DFT results

Compound, Space group, System, expt., Theory, Remark, Result
rhombohedral Sn₃TeSe₈, #166, -, -, r2SCAN+D3(BJ), without LO-TO splitting, highest optical phonon frequency at Γ 249 cm⁻¹
RhNiIn2, Fm-3m, -, -, PBEsol+DMFT, -, largest long-lived d-shell local moment in the paramagnetic state 0.104 μB; max. d-shell μ_inst 1.105 μB; quasiparticle mass renormalisation 1.254
orthorhombic ordered V₃W₀.₅Mo₀.₅, #38, -, -, DFT-PBEsol, -, density of states N(E) averaged over approximately EF ± 0.2 eV 1.317 states/eV per atom; VRH shear modulus G 50.72 GPa; aggregate Young's modulus Y (VRH) 141.4 GPa; Poisson's ratio (Voigt–Reuss–Hill average) 0.394; longitudinal wave speed cL in a polycrystal 5.684 km/s; aggregate shear-wave velocity VS 2.378 km/s
rhombohedral Ba₃La₄O₉, #146, -, -, r2SCAN+D3(BJ), doubtful, hole effective mass (harmonic mean over directions) 2.294 m₀
tetragonal Ag₂ZnSiTe₄, #121, -, -, SevenNet-l3i5 (machine-learned potential), -, E_f -0.19 eV per atom
orthorhombic V₂Cu, #69, on the lattice of V2Pd, -, DFT-PBEsol, without LO-TO splitting, highest optical phonon frequency at Γ 284 cm⁻¹
orthorhombic Al₂BN₂P, #44, -, -, DFT-HSE06, -, "calculated direct gap Eg,dir 2.328 eV"
tetragonal Nb₁₀FeCo, #139, -, -, HSEsol, -, mean atomic volume 16.6 A^3/atom
Ga5N2Sb3, R3m, -, -, HISS, -, mean atomic volume 20.9 A^3/atom
tetragonal CaSnN₂, #122, -, CaSnN2 (R-3m): band gap = 2.3 eV (UV-vis diffuse reflectance), DFT-HSE06, -, calculated energy gap 2.40 eV
orthorhombic Pd₅Ag₃, #65, -, -, PET-OMAD-S (machine-learned potential), -, mean atomic volume 15.3 A^3/atom
LaAuTe2, C2/m, -, -, r2SCAN+D4, doubtful: it includes the strain energy of another functional's geometry, E_f -1.08 eV per atom
rhombohedral ordered Sc₀.₄In₀.₂Al₀.₄N, #166, at 8 GPa, -, DFT-r2SCAN, -, relative volume change -3.244 %
trigonal CaMgZn₂Al₂, #164, on the lattice of BaMgZn2Al2, -, DFT-HSE06, -, calculated energy gap 0.00 eV
monoclinic RbNa₂Ce₃S₆, #12, -, -, PET-OMat-S (machine-learned potential), -, mean atomic volume 27.2 A^3/atom
tetragonal ordered Ga₀.₅Al₀.₅P, #115, +0.5% biaxial strain in the (001) plane, -, TPSS, -, mean atomic volume 20.8 A^3/atom
ilmenite-type MgGeO3, R-3, -3% uniaxial strain along [0001], -, rigid-ion Morse (force field), -, ΔE vs. the undeformed cell 7.849 meV/atom; uniaxial stress (tension positive) -8.477 GPa
rhombohedral ZnGaAsS, #160, -, -, BEEF-vdW, -, mean atomic volume 22.4 A^3/atom
AgMg2GaO4, I-42m, +3.38% shear strain between [001] and [100], -, DFT-PBEsol, -, lowest zone-centre optic mode frequency (negative when imaginary) 81.65 cm⁻¹
monoclinic NaRb₂N, #5, -, -, WC, -, incompressibility 16 GPa
Cs4SSe, P4/mmm, -, -, DD-RSH-CAM, -, "calculated direct gap Eg,dir 3.769 eV"
Ba2AgCuSb2, P-6m2, on the lattice of Ba2AgCuAs2, -, DFT-r2SCAN, -, lowest zone-centre optic mode frequency (negative when imaginary) 48.33 cm⁻¹
orthorhombic HfMoTi₂N₄, #25, -, -, PET-MAD-S 1.6 (machine-learned potential), -, E_f -1.57 eV per atom
tetragonal Y₂RuSi₂, #127, -, -, DFT-HSE06, -, E_f -0.88 eV per atom